When cubic Cu12AlGe3 (Im-3m) is calculated with r2SCAN, the cell volume per atom is 12.3 Å³ per atom.
We ran r2SCAN on tetragonal Ta2Co (I4/mcm) and found that its a-axis lattice constant is 6.080 Å, its c is 4.965 Å, its ρ is 15.23 g/cm³, its average nearest-neighbour interatomic distance is 2.559 Å and its min. internuclear distance is 2.483 Å. Experimentally, it has a = 6.116, c = 4.969 Å (diffraction).
When PdPS (Pbcn) is calculated with HSE06+D3, the computed minimum direct band gap is 2.165 eV. Experiment gives PdPS (Pbcn) a band gap of 1.4 eV (single crystal, 300 to 450 K, thermal gap, twice the activation energy, resistivity vs temperature).
When tetragonal Mg2Zn3Te5 (I-4m2) is calculated with PBEsol, the computed maximum gap around the Fermi energy is 1.481 eV and the computed gap between the highest occupied and lowest unoccupied levels is 1.481 eV.
When tetragonal Rb2CuAuCl6 (I4/mmm) is calculated with LC-ωPBE, the computed band-gap energy is 5.71 eV.
When Va_Cr (q = 0) (14-fold site) in tetragonal V2Cr3 (I4/mmm) (calculated in a cell of 25 atoms) is calculated with SCAN+rVV10, the density of states within about 0.4 eV of the Fermi energy is 0.874 states/eV per atom.
We ran r2SCAN+rVV10 on monoclinic GeBiTe3 (P21/m) and found that its E_form is -0.11 eV atom⁻¹.
When orthorhombic CaCu3PdZn2 (Fmm2) is calculated with PET-OMAD-S (machine-learned potential), the shear sound speed (polycrystalline) is 2.187 km s⁻¹ and the Debye temperature ΘD from the average sound velocity is 298.4 K.
We ran PBEsol on orthorhombic Li12Bi3Sb (Imm2) and found that its mean nearest-neighbour (NN) distance of antimony for a coordination number of 11 is 2.899 Å.
We ran r2SCAN+SOC on the (110) surface of Sc4AgZn5 (P4/mmm) (9.3 Å film) and found that its E_vac − EF is 3.86 eV.
When hexagonal Y3NiIn2Ga3 (P-62m) is calculated with r2SCAN, the E_form is -0.61 eV atom⁻¹.
We ran PBEsol on tetragonal CuZn2Al(100) surface (I4/mmm) (slab thickness = 5.6 Å) (remark: doubtful) and found that its density of states within about 0.2 eV of the Fermi energy is 0.340 states/eV per atom.
When a neutral Fr vacancy in FrSbO3 (P-1) (30-atom cell) is calculated with HSE06, the mean outward NN displacement Δr around the defect is 0.030 Å and the maximum atomic displacement in the host lattice is 0.160 Å.
When Sn_Pb in rhombohedral PbRu2TiO6 (R3) (site fraction 1/4) is calculated with HSE06 (remark: doubtful: it includes the strain energy of another functional's geometry), the ΔE_sub is -1.63 eV.
When a neutral V interstitial in Mo3VTe8 (Pmm2) (24-atom cell) is calculated with LDA, the density of states within about 0.4 eV of the Fermi energy is 0.393 states/eV per atom, the cell spin magnetic moment is 0.000 μB and the max. atomic spin moment ms is 0.000 μB.
When tetragonal Ta5WPt2 (P-4m2) is calculated with EAM (force field), the bulk modulus K is 198 GPa.